Simulation summary

According to PET-OMat-S (machine-learned potential), a neutral titanium monovacancy (VTi) (site 1 of 3) in Ti3CrAl2C2 (P3m1, no. 156) (32-atom simulation cell, with respect to the elemental phases) has a formation energy of 4.37 eV.
At the r2SCAN+D3(BJ) level, B7N4P3 (Cm) shows a formation energy of -0.44 eV/atom.
At the PBEsol level, a (100) film of Y2HfGa2 (about 14 Å thick (on the ordered crystal's own axes)) shows a lattice constant a of 4.264 Å, a lattice constant b of 7.263 Å, a mean distance to the nearest neighbour of 2.772 Å and a height between the outermost atoms of 13.13 Å.
According to PBEsol, a silicon substitutional on tin (SiSn) in Ti2Sn (P63/mmc, no. 194) (sublattice concentration 1/12) has a substitution energy of -0.63 eV.
At the r2SCAN level, In2SnGeGa2Te6 (Amm2, no. 38) shows a volume of 28.8 Å³/atom.
At the r2SCAN level, NbSn2Te2S2Se2 (Cm, no. 8) (remark: doubtful: it includes the strain energy of another functional's geometry) shows a formation energy of -0.49 eV/atom.
At the r2SCAN+D3(BJ)-ATM level, the (100) surface of K2PtSb2 (Cmcm) (13.8 Å film) (remark: doubtful: the cells may differ in a second way, such as a distortion that only some of them made, so their differences needn't come from the stated change) shows a theoretical band gap of 0.50 eV.
According to r2SCAN, a V4W3Cr(110) slab (P4/mmm, no. 123) (d_slab = 8.5 Å) has a density of states within about 0.2 eV of the Fermi level of 0.976 states/eV per atom.
At the HSE06 level, a KGeVCl6(11-20) slab (P312, no. 149) (d_slab = 6.5 Å) shows an ionization energy of 7.19 eV.
According to PBEsol, wurtzite lithium iodide has a volume of 31.8 Å³/atom. Experimentally, LiI (Fm-3m) has a volume of 27.00 Å³/atom (diffraction).
According to LDA, an aluminum substitutional on zinc (AlZn) in SrAu2ZnSn (I-4m2, no. 119) (sublattice concentration 1/5) has a density of states within about 0.4 eV of the Fermi level of 0.441 states/eV per atom.
At the PBEsol level, Hf2TaMoNb2 (Imma, no. 74) shows a volume of 18.3 Å³/atom.
According to r2SCAN, TiCo5Al4 (P4/mmm) has a density of states within about 0.2 eV of the Fermi level of 0.356 states/eV per atom, a spin polarisation near the Fermi level of 45.81 % and a largest spin moment on one atom of 0.869 μB.
According to PET-OMAD-S (machine-learned potential), CuAgGeS3 (P1, no. 1) has a volume of 19.6 Å³/atom.
According to LDA, a U2Ni3Al(10-10) slab (P63/mmc, no. 194) (d_slab = 13.4 Å) has a net magnetic moment of 0.28 μB/atom.
According to r2SCAN, an arsenic substitutional on phosphorus (AsP) in CrVO4-type aluminum phosphate (sublattice concentration 1/8) has a theoretical widest gap near the Fermi level of 5.518 eV and a theoretical gap between filled and empty levels of 5.518 eV. In the lab, undoped AlPO4 (phase not stated) shows an optical gap of 8.1 eV.
According to r2SCAN, Mg2Sc2Co (I4/mmm, no. 139) has a formation energy of -0.21 eV/atom.
According to r2SCAN, a cadmium substitutional on niobium (CdNb) in A15 Nb3Si (sublattice concentration 1/24) has a lattice constant a of 5.109 Å, a mean distance from the doped site to its 14 nearest neighbours of 3.025 Å and a change in volume per atom of 0.603 %.
According to LDA, a MoNiB2(110) slab (P21/m, no. 11) (d_slab = 11.6 Å) has a density of states within about 0.2 eV of the Fermi level of 0.446 states/eV per atom.
According to rVV10, a neutral gallium-on-aluminum antisite (GaAl) in GaAlSe3 (R3c, no. 161) (30-atom simulation cell, with respect to the elemental phases) (remark: doubtful: it includes the strain energy of another functional's geometry) has a formation energy of 1.09 eV.
According to r2SCAN, Y3PdAuAgIn3 (P3, no. 143) has a lattice constant a of 7.852 Å and a lattice constant c of 3.785 Å.
At the PBEsol level, an InAlPSb(010) slab (P21/m, no. 11) (d_slab = 9.9 Å) shows a theoretical band gap of 0.00 eV.
According to HSE12s, Ru substituting for Ir in La5Ir2O12 (C2/m) (1 in 4) has a density of states within about 0.4 eV of the Fermi level of 0.001 states/eV per atom, a net spin moment of the cell of 1 μB and a largest spin moment on one atom of 1.330 μB.
At the r2SCAN level, ZrFeGa (P-62m, no. 189) shows a theoretical band gap of 0.00 eV.
At the r2SCAN+rVV10 level, an iron substitutional on manganese (FeMn) (6-fold site) in Cr3Mn3Te8 (R-3m, no. 166) (sublattice concentration 1/6) shows a substitution energy of 1.36 eV.
At the SCAN+rVV10 level, a hafnium substitutional on zirconium (HfZr) in Zr2IrNi3Si4 (P-4m2, no. 115) (sublattice concentration 1/8) (remark: doubtful: it includes the strain energy of another functional's geometry) shows a substitution energy of 0.50 eV.
At the r2SCAN+D3(BJ)-ATM level, a CsAu2F7(001) slab (C2/c, no. 15) (d_slab = 9.4 Å) shows an ionization energy of 8.14 eV.
According to PBEsol, an Y2RhAl4Ge2(101) slab (I4/mmm, no. 139) (d_slab = 8.1 Å) has a surface energy of 1.50 J/m2.
According to PBEsol+U, cotunnite hafnium oxide has a theoretical widest gap near the Fermi level of 3.293 eV and a theoretical gap between filled and empty levels of 3.293 eV. As measured, HfO2 (amorphous) has a band gap of 5.7 eV (electron energy loss spectroscopy).
At the r2SCAN level, Ta8PdPt (P-1) shows a bulk modulus of 217 GPa.
At the r2SCAN+SOC level, a neutral gold monovacancy (VAu) (site 3 of 3) in Au5Ag (P4/mmm, no. 123) (calculated in a cell of 24 atoms) shows a density of states within about 0.4 eV of the Fermi level of 0.298 states/eV per atom.
At the LDA level, La2CoSi (R3m) shows a density of states within about 0.2 eV of the Fermi level of 1.042 states/eV per atom and a mean Fermi velocity of 2.181 10⁵ m/s.